crystal; symmetry; method; volume per atom [Å³/atom]; measured
arsenic trioxide (As2O3); #43; r2SCAN+rVV10; 16.3; As2O3 (P21/c): volume 16.25 Å³/atom (100 K, diffraction)
BiBeCl5; P21/c; r2SCAN+rVV10; 26.1; -